DFT results

Q: What does PET-OMat-S (machine-learned potential) give for a (100)-oriented surface of Fe2GaAs (P2_1) (9.1 Å thick film)?
A: The specific surface energy is 1.21 J m⁻².

Q: What does DFT (LDA) give for cubic titanium(IV) carbide?
A: The Voigt-Reuss-Hill Poisson ratio ν_VRH is 0.217, the longitudinal wave speed c_L in a polycrystal is 10.44 km s⁻¹, the polycrystalline shear wave velocity is 6.275 km s⁻¹ and the θ_D from the mean sound velocity is 970.8 K.
As measured, it has a Poisson's ratio of 0.19 (bulk value), a longitudinal speed of sound of 10.03 km/s (298 K), a transverse speed of sound of 6.1 km/s (ceramic, 96% dense, pulse-echo ultrasonic) and a Debye temperature of 845 K (calorimetric, per gram-atom of alloy, low-temperature heat capacity).

Task: estimate the DFT (LDA) result for Li2AuGa (F-43m).
Answer: DOS within ~0.2 eV of E_F 0.298 states/eV per atom and average electron speed at the Fermi level 10.27 10⁵ m/s

Q: What does RPBE give for a P-for-O substitution (PO) (site 1 of 4) in ordered Sn0.5Si0.5O2 (P2_1) (substitution level 1/16)?
A: The net magnetic moment of the simulation cell (spin only) is 1 μB and the largest atomic spin magnetic moment is 0.329 μB.

Task: estimate the PBE+D3(BJ) result for BiSb3Se2Te4 (R3m).
Answer: lattice constant a 4.218 angstrom and lattice parameter c 58.67 angstrom

Task: estimate the DFT-PBE result for a (001)-oriented surface of C54 titanium disilicide (Fddd) (6.4 Å thick film).
Answer: average distance from each atom to its closest neighbor 2.540 angstrom, extent of the slab's atomic coordinates along the surface normal 4.317 angstrom and minimum atomic pair distance r_min 2.518 angstrom

Q: What does rev-vdW-DF2 give for an ultrathin sheet of GeCrTe3 (R-3) (1-layer-thick film)?
A: The electron affinity is 4.83 eV.

Q: What does DFT-PBE give for a (010)-oriented surface of ordered Mg0.2Cd0.8S0.2Te0.8 (Cm) (9.1 Å thick film)?
A: The specific surface energy is 0.22 J m⁻².

Task: estimate the HSE06@PBE result for a (11-20)-oriented surface of SnGe2Se2Te (P3m1) (8.3 Å thick film).
Answer: electron affinity 3.93 eV

Task: estimate the DFT-PBE result for a neutral P self-interstitial (P(i)) in Al2BP3 (I-4m2) (supercell of 30 atoms).
Answer: net magnetic moment of the simulation cell (spin only) 1 μB and largest atomic spin magnetic moment 0.599 μB

Q: What does PBE0@PBE give for BaAg2S2 (P-3m1)?
A: The calculated min. direct gap is 2.678 eV.

Task: estimate the DFT (r2SCAN) result for In5NP3As (Imm2).
Answer: calculated band gap E_g 0.20 eV

Q: What does SevenNet-0 (machine-learned potential) give for a neutral Si antisite on the Sn site (SiSn) (site 3 of 3) in ordered Si0.5Sn0.5 (Imm2) (Sn-rich limit, 30-atom supercell)?
A: The formation energy is -0.56 eV.

Task: estimate the PBEsol+D3(BJ) result for Zn3Se2S (Imm2) (remark: doubtful: it includes the strain energy of another functional's geometry).
Answer: ΔE_f -0.68 eV/atom

Q: What does DFT (LDA) give for a (001)-oriented surface of ZrGe (zirconium monogermanide) (Fm-3m) (21.6 Å thick film)?
A: The DOS within ~0.2 eV of E_F is 0.208 states/eV per atom.

Task: estimate the PBE+D3(BJ) result for an ultrathin sheet of InTe (indium(II) telluride) (P-6m2) (thickness of 3 layers).
Answer: average distance from each atom to its closest neighbor 2.824 angstrom, thickness between the outermost atoms 22.96 angstrom and mean spacing of neighbouring layers 8.688 angstrom

Q: What does DFT-PBEsol give for a Mn-for-Ni substitution (MnNi) (site 3 of 3) in CuNiS2 (P3m1) (substitution level 1/9)?
A: The ΔE_sub is -0.23 eV.

Task: estimate the optB86b-vdW result for a Zr-for-Hf substitution (ZrHf) in C15 HfW2 (substitution level 1/8).
Answer: DOS within ~0.4 eV of E_F 0.456 states/eV per atom

Q: What does DFT (LDA) give for a (11-20)-oriented surface of MoP (molybdenum monophosphide) (P-6m2) (9.7 Å thick film)?
A: The work function Φ is 4.62 eV.

Q: What does DFT-PBE give for a (111)-oriented surface of vacancy-ordered double perovskite caesium hexachloroplumbate(IV) (12.5 Å thick film)?
A: The electron affinity is 5.44 eV.

Q: What does HSE06@PBE give for ordered Ga0.5Al0.5As (P3m1)?
A: The calculated band gap E_g is 1.42 eV.

Q: What does DFT-PBEsol give for TaP (tantalum monophosphide) (P-6m2)?
A: The elastic constant C33 is 445.3 GPa and the elastic constant C44 is 215.3 GPa.

Task: estimate the DFT-PBEsol result for the (11-20) surface of CaMg2Bi2 (P-3m1) (7.1 Å film).
Answer: average distance from each atom to its closest neighbor 2.945 angstrom, extent of the slab's atomic coordinates along the surface normal 5.170 angstrom and minimum atomic pair distance r_min 2.869 angstrom

Q: What does DFT-PBE give for a (001) slab of CoPt (~9 Å thick ({10-10} of the parent hexagonal lattice))?
A: The magnetization M is 1.21 μB per atom.

Task: estimate the DFT (LDA) result for Sn substituting for Al (site 2 of 3) in Ga3Al3As5Sb (P3m1) (1 in 12) (remark: doubtful: it includes the strain energy of another functional's geometry).
Answer: ΔE_sub 1.42 eV

Q: What does SevenNet-0 (machine-learned potential) give for a neutral N interstitial in willemite-II Si3N4 (I-43d) (28-atom cell, N-rich)?
A: The formation energy is 4.43 eV.

Task: estimate the DFT-PBEsol result for RbAuO2 (Cmcm).
Answer: volume per atom 21.5 Å^3/atom
In experiments on it, the volume is 20.89 Å³/atom (diffraction).

Q: What does DFT (r2SCAN) give for a S-for-Cl substitution (SCl) in zinc-blende copper monochloride (substitution level 1/16)?
A: The lattice constant a is 5.355 angstrom, the average distance from the dopant site to its 4 nearest neighbors is 2.154 angstrom and the relative change in volume per atom is -0.150 %.

Q: What does PET-OMAD-S+D3(BJ) (machine-learned potential) give for Mg substituting for Al in zinc-blende AlP (F-43m) (1 in 16)?
A: The ΔE_sub is 0.97 eV.

Q: What does DFT (r2SCAN) give for CrAu3 (Pm-3m)?
A: The magnetization M is 1.16 μB per atom.

Task: estimate the PET-OMat-S (machine-learned potential) result for TiTaC (P3m1) (remark: doubtful: the cell is unstable against strain in DFT).
Answer: K_0 182 GPa

Q: What does DFT-PBE give for the (11-20) surface of NbVN2 (P3m1) (9.2 Å film)?
A: The DOS within ~0.2 eV of E_F is 0.714 states/eV per atom.